{"compound": "orthorhombic Ni₈CoFe₃", "space_group": "Pmmm, orthorhombic", "system": "-3.6% biaxial strain in the (001) plane, other dimensions held", "method": "DFT (PBEsol)", "mean distance to the nearest neighbour [Å]": 2.381, "shortest distance from Co to its first shell of neighbours [Å]": 2.381, "longest distance from Co to its first shell of neighbours [Å]": 2.422}
{"compound": "WMoTe4", "space_group": "P-3m1", "system": "+0.75% biaxial strain in the (0001) plane", "method": "HSE06@PBE", "calculated band gap [eV]": 1.1}
{"compound": "alpha-SnO", "system": "-1.5% biaxial strain in the (001) plane", "experiment": "unstrained SnO (P4/nmm): volume 17.46 Å³/atom (diffraction)", "method": "PBE+D3(BJ)", "volume [Å³/atom]": 17}
{"compound": "Al", "space_group": "Fm-3m", "experiment": "C44 28.34 GPa (single crystal, 298 K)", "method": "DFT-LDA", "elastic constant C44 [GPa]": 37.95}
{"compound": "cubic CoSb₂", "space_group": "Pa3̄, cubic", "method": "DFT-LDA", "remark": "doubtful: it includes the strain energy of another functional's geometry", "energy relative to the Pnnm structure [meV/atom]": 149.2}
{"compound": "rhombohedral Bi₇Sb", "space_group": "R3m, rhombohedral", "system": "-2% uniaxial strain along [0001]", "method": "DFT (PBE)", "mean transverse strain [%]": 0.430}
{"compound": "fcc Ni", "experiment": "a = 3.524 Å (fcc, 298 K, 99.99% Ni)", "method": "DFT (PBEsol)", "mean distance to the nearest neighbour [Å]": 2.451, "lattice constant a [Å]": 3.466, "mean distance from the Ni site to its 12 nearest neighbours [Å]": 2.451}
{"compound": "zinc-blende CdS", "system": "at 1 GPa", "experiment": "CdS (P63mc) at ambient pressure: electron mass 0.2 m_e (0 K)", "method": "DFT (PBE)", "electron effective mass [m_e]": 0.12}
{"compound": "orthorhombic Sc₃Lu₂N₅", "space_group": "Immm, orthorhombic", "method": "PET-OMAD-S (machine-learned potential)", "lowest optical phonon at the zone centre (negative if imaginary) [cm⁻¹]": 118.9}
{"compound": "cubic TiHfSrBaO₆", "space_group": "F4̄3m, cubic", "method": "DFT (PBE)", "electron effective mass [m_e]": 0.63}
{"compound": "tetragonal ordered Zr₀.₅Ti₀.₅Se₂", "space_group": "I4̄m2, tetragonal", "experiment": "Zr0.5Ti0.5Se2 (P2/m): volume 23.13 Å³/atom (diffraction)", "method": "PET-OMat-S (machine-learned potential)", "volume [Å³/atom]": 25}
{"compound": "SnWS4", "space_group": "P2/m", "system": "on the lattice of SnWSe4", "method": "rev-vdW-DF2", "mean distance to the nearest neighbour [Å]": 2.472, "mean distance from the S site to its 3 nearest neighbours [Å]": 2.597}
{"compound": "PbWSe4", "space_group": "I41/a", "method": "HSE06@PBE", "calculated smallest direct gap [eV]": 1.107}
{"compound": "monoclinic SiPS₃", "space_group": "Pc, monoclinic", "method": "rVV10", "electron effective mass [m_e]": 0.63}
{"compound": "orthorhombic Al₃P₂As", "space_group": "Imm2, orthorhombic", "system": "-0.75% uniaxial strain along [001]", "method": "GFN1-xTB (tight binding)", "volume [Å³/atom]": 21}
{"compound": "monoclinic ordered GeS₀.₂₅Se₀.₇₅", "space_group": "Cc, monoclinic", "method": "DFT (PBE)", "remark": "doubtful: it includes the strain energy of another functional's geometry", "formation energy [eV/atom]": -0.2}